compound  space group  case  theory  result  observed
zinc-blende aluminium arsenide  -  (110) surface, film 22.3 angstroms in thickness  hybrid DFT (HSE06)  electron affinity χ 4.09 eV  AlAs (F-43m): electron affinity = 3.5 eV (300 K)
monoclinic GaAlO3  C2/m, No. 12  (100) surface, film 10.4 angstroms in thickness  DFT (PBE)  calculated minimum direct energy gap 2.617 eV  GaAlO3 (alloy, R-3c): band gap = 6.45 eV (film, XPS energy-loss onset)
chalcopyrite cadmium germanium diarsenide  -  -  HSEsol  calculated bandgap 0.37 eV  band gap = 0.53 eV
ordered LiTa0.5Nb0.5O3  Amm2, No. 38  (010) surface, film 9.8 angstroms in thickness  DFT (PBE)  electron affinity χ 4.56 eV  -